Computed values

Crystal  Symmetry  Case  Functional  Remark  Result  observed
Sc24In7GaS48  R3, #146  -  r²SCANh  -  V/N 21.3 Å³/atom  -
Sr2Ta5O9  P4/mmm, #123  (101) face  r2SCAN meta-GGA  -  surface energy 1.67 J m⁻²  -
PbCu3S4  P3m1, #156  -  r2SCAN meta-GGA  -  calculated band gap Eg 0.00 eV  -
SrNd2Al2O7  I4/mmm  -  HSE06 hybrid DFT  4f moments left out  net magnetization 0.00 μ_B/atom  -
Cu2BeSiS4  I-4  -  r²SCAN+rVV10  -  crystallographic density Dx 3.70 g/cm³; energy relative to the most stable decomposition products -17 meV/atom; cohesive energy 4.40 eV/atom  -
CuBe2GaTe4  I-42m  Zn on Ga's site  the study of a defect (r²SCAN, against HSE06's band edges)  -  ΔEf of the defect at midgap under optimal growth conditions for its formation -0.13 eV  -
Ba2PdGe3  Fmmm  -  DFT (PBEsol)  -  V/N 26.3 Å³/atom  -
cubic SrFeO3  -  double counting: following, kelvin: 600  r²SCAN+DMFT at 600 K  -  magnetic-ion contribution to the states at the poorer edge of the DMFT gap (0 if there is no gap or a wide band sets it) 0.00 %  -
ZnSb2Te4  R-3m, #166  -  HSE06 hybrid DFT  -  calculated smallest direct band-gap energy Eg,dir 0.54 eV  -
MnIr2  C2/m, #12  -  r2SCAN meta-GGA  -  net magnetization 0.00 μ_B/atom  -
Cu2GaAlS4  I-4, #82  -  r²SCAN+rVV10  -  crystallographic density Dx 4.00 g/cm³; energy relative to the most stable decomposition products 1 meV/atom; cohesive energy 4.26 eV/atom  -
TbBi2O4Cl  P4/mmm  -  r²SCAN+D4  -  V/N 16.6 Å³/atom  volume 16.63 Å³/atom (diffraction)
Fe5(PO4)4  P-1, #2  -  r2SCAN meta-GGA  -  bulk modulus 92 GPa  -
Mn7GaN2  Fm-3m, #225  -  r2SCAN meta-GGA  -  crystallographic density Dx 6.50 g/cm³; energy relative to the most stable decomposition products 14 meV/atom; cohesive energy 3.85 eV/atom; DOS at EF 0.42 per eV per atom  -
Ti2WB2  P4/mbm  (301) surface  r2SCAN meta-GGA  -  vacuum work function 4.03 eV  -
ZnSb2O4  P42/mbc  -  r2SCAN meta-GGA  -  formation energy from the elements -1.48 eV/atom  -